Computed values

compound	space group	system	method	remark	result	observed
NiPd	P3m1, no. 156	-	WC	-	density of states within about 0.2 eV of the Fermi level 1.641 states/eV per atom; mean Fermi velocity 2.234 10⁵ m/s; spin polarisation near the Fermi level -71.27 %; largest spin moment on one atom 0.802 μB	-
IrRu$_3$(100) slab	Pmmn, no. 59	d$_{slab}$ = 8.5 Å	GGA-PBEsol	-	density of states within about 0.2 eV of the Fermi level 1.106 states/eV per atom	-
UCu₂P₂	P-3m1, #164	-	HSE	-	density of states within about 0.2 eV of the Fermi level 0.122 states/eV per atom; spin polarisation near the Fermi level 99.10 %; largest spin moment on one atom 1.817 μB	ordered moment 2 μB (for U)
MnIr2Al4	R-3m	-	rev-vdW-DF2	-	density of states within about 0.2 eV of the Fermi level 0.326 states/eV per atom; spin polarisation near the Fermi level -22.53 %; largest spin moment on one atom 3.022 μB	-
RuCoNiAl	-	(100) film, about 7 Å thick, with Pt for the outermost Al	r²SCAN	-	density of states within about 0.2 eV of the Fermi level 0.809 states/eV per atom; spin polarisation near the Fermi level -30.50 %; largest spin moment on one atom 2.016 μB	-
In$_2$AuNi(10$\bar{1}$0) slab	P$\bar{3}$m1, no. 164	d$_{slab}$ = 3.6 Å	GGA-PBEsol	-	density of states within about 0.2 eV of the Fermi level 0.556 states/eV per atom	-
Zr2RuZn	P4/mmm	(110) surface, 4.6 Å film	r²SCAN	-	density of states within about 0.2 eV of the Fermi level 1.011 states/eV per atom	-
PbCdEu(11$\bar{2}$0) slab	P6$_3$mc, no. 186	d$_{slab}$ = 10.0 Å	GGA-PBEsol	doubtful	density of states within about 0.2 eV of the Fermi level 1.794 states/eV per atom	-
AgAu$_2$(100) slab	Cmcm, no. 63	d$_{slab}$ = 10.2 Å	r²SCAN	-	density of states within about 0.2 eV of the Fermi level 0.269 states/eV per atom	-
ZrTa2Fe3	P4/mmm	(101) surface, 11.6 Å film	GGA-PBEsol	-	density of states within about 0.2 eV of the Fermi level 0.831 states/eV per atom; spin polarisation near the Fermi level 35.04 %; largest spin moment on one atom 0.784 μB	-
AlAgYLa(110) slab	F$\bar{4}$3m, no. 216	d$_{slab}$ = 7.8 Å	GGA-PBEsol	doubtful	density of states within about 0.2 eV of the Fermi level 0.928 states/eV per atom	-
TaPt2	-	(001) film, about 10 Å thick, with Pd for the outermost Pt	WC	-	density of states within about 0.2 eV of the Fermi level 0.796 states/eV per atom	-
Ta5NbMo6	Immm	(001) surface, 13.5 Å film	HSE	-	density of states within about 0.2 eV of the Fermi level 0.667 states/eV per atom	-
CsCuF3	P4/mbm	-	EV93	-	density of states within about 0.2 eV of the Fermi level 0.284 states/eV per atom; spin polarisation near the Fermi level 13.61 %; largest spin moment on one atom 0.290 μB	-
ReWS$_4$	Pmmn, no. 59	sheet, 1-layer slab	HSE	-	density of states within about 0.2 eV of the Fermi level 0.395 states/eV per atom	-
GaPtZr$_4$(100) slab	I422, no. 97	d$_{slab}$ = 13.3 Å	r²SCAN	-	density of states within about 0.2 eV of the Fermi level 1.067 states/eV per atom	-
Y$_2$CaAs$_2$	P4/mbm, no. 127	-	r²SCAN	-	density of states within about 0.2 eV of the Fermi level 0.220 states/eV per atom	-
Zn$_4$AuHf(11$\bar{2}$0) slab	P6/mmm, no. 191	d$_{slab}$ = 8.6 Å	GGA-PBEsol	-	density of states within about 0.2 eV of the Fermi level 0.475 states/eV per atom	-
Au$_2$Nb$_3$(110) slab	I4/mmm, no. 139	d$_{slab}$ = 9.5 Å	r²SCAN	-	density of states within about 0.2 eV of the Fermi level 0.692 states/eV per atom	-
AlLa$_3$O(100) slab	Cmcm, no. 63	d$_{slab}$ = 7.6 Å	HSE	-	density of states within about 0.2 eV of the Fermi level 0.853 states/eV per atom	-
CuSc$_3$O	Cmcm, no. 63	-	HSE	-	density of states within about 0.2 eV of the Fermi level 0.647 states/eV per atom	-
In$_4$AgAu(101) slab	P4/mmm, no. 123	d$_{slab}$ = 7.6 Å	r²SCAN	-	density of states within about 0.2 eV of the Fermi level 0.454 states/eV per atom	-
CaAuAl	P-62m	(10-10) surface, 12.3 Å film	SOGGA	-	density of states within about 0.2 eV of the Fermi level 0.563 states/eV per atom	-
Mn2Ge	P-62m	(10-10) surface, 11.1 Å film	GGA-PBEsol	-	density of states within about 0.2 eV of the Fermi level 0.848 states/eV per atom; spin polarisation near the Fermi level -14.78 %; largest spin moment on one atom 3.255 μB	-
Co$_3$IrRu	-	(010) film, about 7 Å thick, orientation given in the ordered crystal's axes, with rhodium in place of the outermost cobalt	r²SCAN	-	density of states within about 0.2 eV of the Fermi level 1.260 states/eV per atom; spin polarisation near the Fermi level -9.24 %; largest spin moment on one atom 2.048 μB	-
ZnCuIr$_2$(110) slab	P4mm, no. 99	d$_{slab}$ = 7.7 Å	r²SCAN	-	density of states within about 0.2 eV of the Fermi level 0.657 states/eV per atom	-
RhRuMgSi(110) slab	F$\bar{4}$3m, no. 216	d$_{slab}$ = 6.3 Å	BEEF-vdW	doubtful	density of states within about 0.2 eV of the Fermi level 0.656 states/eV per atom	-
Mo$_2$WTaC$_4$(11$\bar{2}$0) slab	P3m1, no. 156	d$_{slab}$ = 5.8 Å	DFT-LDA	-	density of states within about 0.2 eV of the Fermi level 0.574 states/eV per atom	-
CuPtZr$_4$(100) slab	I422, no. 97	d$_{slab}$ = 10.0 Å	HSE	-	density of states within about 0.2 eV of the Fermi level 0.940 states/eV per atom	-
InIrO$_4$(001) slab	P2$_1$/c, no. 14	d$_{slab}$ = 10.5 Å	r²SCAN	-	density of states within about 0.2 eV of the Fermi level 0.394 states/eV per atom	-
Sn$_5$AuSb$_4$(100) slab	I4/mmm, no. 139	d$_{slab}$ = 8.5 Å	HISS	doubtful	density of states within about 0.2 eV of the Fermi level 0.336 states/eV per atom	-
AgNi$_2$Co$_3$(11$\bar{2}$0) slab	P$\bar{6}$m2, no. 187	d$_{slab}$ = 7.6 Å	HSE	doubtful: the cells may be in different spin or electronic states, so their differences needn't come from the stated change	density of states within about 0.2 eV of the Fermi level 0.196 states/eV per atom; spin polarisation near the Fermi level 24.04 %; largest spin moment on one atom 2.098 μB	-